First-principles data

## B1 PbSe, (110)-oriented surface, 4.4 Å film
HSE results
calculated smallest direct gap: 2.369 eV
measured: bulk PbSe (rocksalt, Fm-3m): smallest direct gap 0.29 eV (300 K)

## Sb2 Te3, neutral V_Te defect (6-fold site) in a sheet, 35-atom cell
GGA-PBE results
remark: doubtful: the moment doesn't fit the electron count, so bands are partly filled on this k-mesh
calculated widest band gap in the vicinity of the Fermi level: 0.383 eV
calculated HOMO-LUMO energy gap ΔEHL: 0.000 eV

## NbAl12 [Im-3]
PET-OMAD-S (machine-learned potential) results
bulk modulus K: 92 GPa

## hexagonal Ge1 Sb1 [#194]
r²SCAN results
electronic density of states near the Fermi level (within about 0.4 eV): 0.439 states/eV per atom

## Ni4MgMnSn2 [P4/mmm]
GGA-PBE results
calculated density: 7.998 g cm⁻³
mean nearest-neighbor separation: 2.631 angstrom
avg. distance from Mn to its 8 NNs: 2.612 angstrom
avg. distance from Mg to its 8 NNs: 2.688 angstrom

## SnSi5 [I-4m2]
PET-MAD-S 1.6 (machine-learned potential) results
lowest zone-centre optic mode frequency (negative when imaginary): 96.23 1/cm

## trigonal Co1 Ni2 [#164], (0001)-oriented surface, 6.0 Å film
vdW-DF results
calculated Eg: 0.00 eV

## CoAl6 [I4/mmm], (100) surface, 7.0 Å film
GGA-PBEsol results
vacuum work function: 4.00 eV

## monoclinic Bi1 Ga1 Ru2 [#4]
r²SCAN results
calculated Eg: 0.00 eV

## CoCu [P-6m2], (11-20) surface, 4.9 Å film
r²SCAN results
total magnetic moment per atom: 0.92 μB/atom

## InGaAl2Sb4 [Cm], (010) surface, 8.8 Å film
GGA-PBEsol results
E_surf: 0.54 J m-2

## rock-salt YSb [Fm-3m]
PET-OMat-S (machine-learned potential) results
volume per atom: 29.9 A^3/atom
measured: volume 29.28 Å³/atom (diffraction)